DFT results

ordered In0.75Ga0.25Se0.75S0.25 [Pm, #6], 2D form, 2 layers by PBE+D3 (remark: doubtful) => electron affinity χ 4.54 eV
CdCl2 [R-3m, #166], 2D form, 1 layer by HSE06@PBE => electron affinity χ 3.61 eV
GeSSe [P3m1, #156], 2D form, 4 layers by SCAN (remark: doubtful: the smearing may have much effect on the result) => electron affinity χ 5.58 eV
Pt3Ge2(100) [Cmcm, #63], 3.5 Å film by optB88-vdW => electron affinity χ 5.03 eV
HgInAlO4 [R3m], (11-20) surface, 8.4 Å film by PBEsol+D3(BJ) => electron affinity χ 5.05 eV
W2MoS5Te [Cm, #8], 2D form, 1 layer by PBE+D3(BJ) (remark: doubtful) => electron affinity χ 4.06 eV
TiGeO4(010) [Cmmm, #65], 13.0 Å film by HSEsol => electron affinity χ 6.11 eV
TaVO5(010) [P21/m, #11], 3.7 Å film by vdW-DF2 => electron affinity χ 5.20 eV
ZrO2, (100) film, about 8 Å thick by SCAN => electron affinity χ 3.65 eV
Rh2O3(0001) [R-3c, #167], 18.7 Å film by r²SCAN+D3(BJ) => electron affinity χ 4.36 eV
β-Ge3N4(0001) [P63/m, #176], 4.7 Å film by HSE06+D3(BJ) => electron affinity χ 5.51 eV
SnPt2S6 [P-31m, #162], 2D form, 2 layers by HSE06@PBE => electron affinity χ 4.38 eV
wurtzite ZnS [P63mc], (11-20) surface, 9.5 Å film by LDA => electron affinity χ 3.85 eV; vs measured: ZnS (zincblende, F-43m): electron affinity = 3.9 eV
MgS2(11-20) [R-3m, #166], 3.9 Å film by vdW-DF-cx => electron affinity χ 3.78 eV
ordered CdS0.5Se0.5(11-20) [P3m1, #156], 4.2 Å film by LDA => electron affinity χ 3.90 eV
Te-I(10-11), 9.5 Å film by HSE06 => electron affinity χ 4.43 eV; vs measured: Te (P3121): electron affinity = 4.6 eV
SnS2(001) [Fd-3m, #227], 5.2 Å film by PBE => electron affinity χ 4.35 eV; vs measured: SnS2 (2H polytype, hexagonal layered, P-3m1): electron affinity = 4.16 eV (single crystal, (001) face, 300 K, IPES and XPS secondary electron cut-off)
β-InSe, 2D form, 1 layer by PBE+D3(BJ) => electron affinity χ 4.41 eV; vs measured: InSe (layered, R3m): electron affinity = 4.45 eV (few layers)
ordered InSe0.5S0.5 [R3m, #160], 2D form, 1 layer by HSE06@PBE (remark: doubtful) => electron affinity χ 4.34 eV
TaNO(001) [C2/m, #12], 6.4 Å film by r2SCAN => electron affinity χ 3.94 eV
AsSbSe2Te [R3m, #160], 2D form, 3 layers by PBE+D3 (remark: doubtful) => electron affinity χ 4.91 eV
NaCuSe(100) [P4/nmm, #129], 6.0 Å film by PBEsol => electron affinity χ 3.16 eV
HfSiO4(110) [I41/amd, #141], 4.7 Å film by PBE => electron affinity χ 3.89 eV
cubic Mg2Sn(111), 15.7 Å film by LDA => electron affinity χ 3.44 eV